| formula | symmetry | case | method | computed direct gap Eg,dir [eV] | expt. |
|---|---|---|---|---|---|
| Ba2AgO6I | Fm-3m | at 6 GPa | HSE06 | 0.974 | - |
| AgAlSSe | Cc | - | PBEsol0 | 3.228 | - |
| alpha-NaS | - | - | PBEsol | 1.598 | - |
| SnGeHfSiO₈ | Imm2, No. 44 | - | HSE06 | 3.799 | - |
| In₃BN₄ | Cm, No. 8 | - | GW (G0W0 from PBE) | 0.553 | - |
| β-NaFeO2-type MgSiN₂ | - | - | PBE+D3 | 4.429 | MgSiN2 (Pna21): smallest direct gap = 6.35 eV (film, optical transmittance) |
| Ga₃AlIn₂N₆ | P31m, No. 157 | +1.5% axial strain in the [11̄00] direction | HSE06@PBE | 2.325 | - |
| MoSSe | - | free-standing 2D crystal, isotropic in-plane strain of +3% | HSE06@PBE | 1.632 | - |